Simulation summary

revPBE0 run on CdZn5SeTe5 (Cm), neutral Cd-on-Zn antisite (site 3 of 5), 36-atom cell finished: computed maximum bandgap in the neighbourhood of the Fermi energy = 2.536 eV, computed E_LUMO − E_HOMO = 2.536 eV
LDA run on AlSb finished: computed maximum bandgap in the neighbourhood of the Fermi energy = 1.200 eV, computed E_LUMO − E_HOMO = 1.200 eV; vs experiment: band gap 1.58 eV (zincblende, 300 K)
HISS run on tetradymite-type Sb₂SeTe₂, tungsten atom occupying an antimony lattice site (W_{Sb}), 1-in-14 replacement finished: computed maximum bandgap in the neighbourhood of the Fermi energy = 0.418 eV, computed E_LUMO − E_HOMO = 0.418 eV, total magnetic moment per cell = 3 Bohr magnetons, largest atomic spin magnetic moment = 1.971 Bohr magnetons; vs experiment: undoped Sb2SeTe2 (R-3m): band gap 0.34 eV (296 K, optical transmission)
HSE06 run on BaZrO3 (I4/mcm), V substituting for Zr, 1 in 8 (remark: doubtful) finished: computed maximum bandgap in the neighbourhood of the Fermi energy = 3.071 eV; vs experiment: undoped BaZrO3 (perovskite, Pm-3m): band gap 5.0 eV (powder, optical spectroscopy)
HSE06 run on orthorhombic Cd₃ZnS₃Se (Amm2) finished: computed maximum bandgap in the neighbourhood of the Fermi energy = 1.809 eV, computed E_LUMO − E_HOMO = 1.809 eV
r²SCAN+rVV10 run on triclinic HPb₂PF₁₀ (P-1), antimony atom occupying a lead lattice site (Sb_{Pb}), 1-in-4 replacement finished: computed maximum bandgap in the neighbourhood of the Fermi energy = 3.595 eV, computed E_LUMO − E_HOMO = 1.699 eV
B1WC run on trigonal Ba₂BO₃Br (P-3m1) finished: computed maximum bandgap in the neighbourhood of the Fermi energy = 4.909 eV, computed E_LUMO − E_HOMO = 4.909 eV
B1WC run on triclinic In₆PAs₂Sb₃ (P1), gallium atom occupying an indium lattice site (Ga_{In}) (site 5 of 6), 1-in-12 replacement finished: computed maximum bandgap in the neighbourhood of the Fermi energy = 0.311 eV, computed E_LUMO − E_HOMO = 0.311 eV
DSH run on AgNiSO4F (P-1) finished: computed maximum bandgap in the neighbourhood of the Fermi energy = 6.211 eV, computed E_LUMO − E_HOMO = 6.211 eV, largest atomic spin magnetic moment = 1.854 Bohr magnetons
HSE06 run on 2H-YCuO2 (P63/mmc), Cd substituting for Cu, 1 in 8 finished: computed maximum bandgap in the neighbourhood of the Fermi energy = 1.812 eV, computed E_LUMO − E_HOMO = 0.647 eV, total magnetic moment per cell = 1 Bohr magnetons, largest atomic spin magnetic moment = 0.206 Bohr magnetons; vs experiment: undoped YCuO2 (phase not stated): optical gap 3.5 eV
DSH run on GaSe (P-6m2), Au substituting for Se (site 2 of 2), 1 in 16 (remark: doubtful) finished: computed maximum bandgap in the neighbourhood of the Fermi energy = 0.579 eV, total magnetic moment per cell = 0.500 Bohr magnetons, largest atomic spin magnetic moment = 0.061 Bohr magnetons; vs experiment: undoped GaSe (P-6m2): band gap 2.0 eV (300 K)
HSE06 run on orthorhombic Rb₃AuSn₄ (Pmmn), silver atom occupying a gold lattice site (Ag_{Au}), 1-in-4 replacement finished: computed maximum bandgap in the neighbourhood of the Fermi energy = 0.919 eV, computed E_LUMO − E_HOMO = 0.919 eV
HSE06 run on GdSF (P4/nmm) finished: computed maximum bandgap in the neighbourhood of the Fermi energy = 1.909 eV, computed E_LUMO − E_HOMO = 1.909 eV, largest atomic spin magnetic moment = 6.983 Bohr magnetons; vs experiment: band gap 2.53 eV (optical absorption edge)
r²SCAN+D3(BJ) run on Zn3N2 (Ia-3), Li substituting for Zn, 1 in 24 finished: computed maximum bandgap in the neighbourhood of the Fermi energy = 0.326 eV, computed E_LUMO − E_HOMO = 0.000 eV; vs experiment: Zn3N2 (cubic anti-bixbyite, Ia-3): optical gap 1.32 eV (film, optical transmittance and reflectance)
PBEsol0 run on Ge3Si (R3m) finished: computed maximum bandgap in the neighbourhood of the Fermi energy = 1.577 eV, computed E_LUMO − E_HOMO = 1.577 eV
HSE06 run on orthorhombic Li₂H₄O₂BrI (Pmm2), nitrogen atom occupying an oxygen lattice site (N_{O}) (site 1 of 2), 1-in-8 replacement finished: computed maximum bandgap in the neighbourhood of the Fermi energy = 3.095 eV, computed E_LUMO − E_HOMO = 1.921 eV, total magnetic moment per cell = 1 Bohr magnetons, largest atomic spin magnetic moment = 0.615 Bohr magnetons